{"formula": "hexagonal vanadium mononitride", "sg": "P6₃mc", "experiment": "VN (Fm-3m): volume 8.79 Å³/atom (diffraction)", "xc": "DFT-PBEsol", "volume [Å³ per atom]": 10}
{"formula": "D023 zirconium trialuminide", "case": "under an applied pressure of 7.5 GPa", "experiment": "ZrAl3 (I4/mmm) at ambient pressure: volume 17.28 Å³/atom (diffraction)", "xc": "DFT (LDA)", "volume [Å³ per atom]": 16}
{"formula": "Zr4Cr2C3N3", "sg": "P4mm", "case": "spins ferromagnetic", "xc": "DFT-PBE", "volume [Å³ per atom]": 12}
{"formula": "orthorhombic CaFe₂OS₂", "sg": "Pmmn", "xc": "SevenNet-0 (machine-learned potential)", "volume [Å³ per atom]": 19}